DFT results

crystal, symmetry, system, experiment, theory, remark, result
CaRh3Ga2, #191, fixed LaRh3Ga2 cell, -, DFT (PBEsol), -, "Drude plasma energy (mean over directions) 5.162 eV; Drude plasma energy (in the basal plane) 3.417 eV; Drude plasma energy (along c) 7.521 eV; resistivity times mean free path, ρλ (mean over directions) 11.67 10⁻¹⁶ Ω m²; resistivity times mean free path, ρλ (in the basal plane) 21.02 10⁻¹⁶ Ω m²; resistivity times mean free path, ρλ (along c) 6.174 10⁻¹⁶ Ω m²"
TaWSi2As2, P4mm, -, -, hybrid DFT (HSE06), -, formation energy -0.37 eV per atom
Li2InAlTe4, I-4, -, -, hybrid DFT (HSE06), -, highest zone-centre vibration of the computed cell 326.9 cm⁻¹
CsCl-type MnPd, -, biaxially strained by +2.4% in the (001) plane, unstrained MnPd (Pm-3m): volume = 15.63 Å³/atom (diffraction), DFT (r2SCAN), not the ground state, volume 15.1 Å³ per atom
Ni3Sb, #221, -, Ni3Sb (Pmmn): volume = 13.02 Å³/atom (diffraction), r²SCAN+rVV10, -, volume 12.4 Å³ per atom
C40 CrSi2, #180, -, -, MACE-MPA-0 (machine-learned potential), -, lowest optical phonon at the zone centre (negative if imaginary) 207.1 cm⁻¹
TiAuCuZn, #216, -, -, r²SCAN+SOC, -, formation energy -0.31 eV per atom
beta-Ga2Se3, -, -, Ga2Se3 (F-43m): refractive index = 2.7 (Wemple-DiDomenico fit to the index from reflectance below the gap); Ga2Se3 (phase not stated): electronic permittivity = 8.9, DFT (r2SCAN), -, lowest optical phonon at the zone centre (negative if imaginary) 55.57 cm⁻¹; mean electronic relative permittivity 6.960; long-wavelength refractive index (mean over directions) 2.638
H2GaBr5, P1, -, -, rev-vdW-DF2, doubtful: it includes the strain energy of another functional's geometry, formation energy -0.69 eV per atom
Sr4MgZnAl2In4, P1, -, -, hybrid DFT (HSE06), -, density of states within about 0.4 eV of the Fermi level 0.337 states/eV per atom; energy of mixing from Sr2MgAlIn2 and Sr2ZnAlIn2 in the Cm structure 2.628 meV/atom
Hf2Au3Zn, #99, -, -, r²SCAN+D3(BJ), -, density of states within about 0.2 eV of the Fermi level 0.651 states/eV per atom
Ti3Co, #71, +3% shear deformation between [100] and [001], -, DFT (PBEsol), -, density of states within about 0.2 eV of the Fermi level 1.191 states/eV per atom; mean Fermi velocity 2.414 10⁵ m/s; energy relative to the unstrained cell 2.683 meV/atom; shear stress 1.990 GPa
BaAlInSe2Te2, #40, -, -, r²SCAN+D3(BJ)-ATM, -, formation energy -1.17 eV per atom
In5GaS8, I-4, -1% uniaxial strain along [110], -, r²SCAN+D3(BJ)-ATM, -, volume 22.9 Å³ per atom
Mg2CdZnTe4, P3m1, -, -, DFT (PBEsol), -, formation energy -0.59 eV per atom
MgCuP, P4/nmm, -, -, DFT (PBEsol), -, bulk modulus 101 GPa
B5N4As, I-4, -, -, PET-MAD-S 1.6+D3(BJ) (machine-learned potential), -, bulk modulus 279 GPa
SrInSn, #186, fixed SrHgSn cell, -, DFT (r2SCAN), -, density of states within about 0.2 eV of the Fermi level 0.723 states/eV per atom
rock-salt InAs, Fm-3m, -, -, rev-vdW-DF2, -, density of states within about 0.4 eV of the Fermi level 0.542 states/eV per atom
NbIrCo2, #123, biaxially strained by -1.6% in the (110) plane, -, DFT (r2SCAN), -, volume 12.6 Å³ per atom
Si3C, #12, biaxially strained by +0.75% in the (001) plane, -, PET-OMat-S (machine-learned potential), -, lowest optical phonon at the zone centre (negative if imaginary) 96.06 cm⁻¹
SrC6, R-3m, -, -, PET-OMat-S (machine-learned potential), -, lowest optical phonon at the zone centre (negative if imaginary) 142.5 cm⁻¹
Fe3Ni4Ga, P4/mmm, -, -, DFT (PBEsol), -, transverse speed of sound in a polycrystal 3.088 km/s; elastic Debye temperature 462.3 K
Rh3Pt6Zn2Cd, #12, -, -, HSEsol, -, calculated band gap 0.00 eV
WSi5C6, #156, -, -, PET-OMat-S (machine-learned potential), -, lowest optical phonon at the zone centre (negative if imaginary) 74.16 cm⁻¹
Cs2KNb3O9, P3m1, -, -, DFT (PBEsol), -, highest zone-centre vibration of the computed cell 826.7 cm⁻¹
Hf2TiSe6, #164, -, -, HSE06+D3(BJ), -, formation energy -1.43 eV per atom
Sr8RuPt3, #221, -, -, MACE-MPA-0 (machine-learned potential), -, shear modulus (Hill average) 13.08 GPa; Young's modulus (Hill average) 34.40 GPa; elastic constant C11 72.37 GPa; elastic constant C12 10.17 GPa; elastic constant C44 6.67 GPa; Poisson's ratio (Hill average) 0.315
TiMoCN, #99, -, -, SOGGA, -, volume 9.7 Å³ per atom
Li2CaOS, P4/mmm, -, -, hybrid DFT (HSE06), -, calculated band gap 4.15 eV
KZn4P2As, #123, -, -, PBEsol+SOC, without LO-TO splitting, highest zone-center phonon frequency 309 cm⁻¹
Pb4SSe2Te, #10, biaxially strained by +0.8% in the (001) plane, -, DFT (PBEsol), -, volume 29.2 Å³ per atom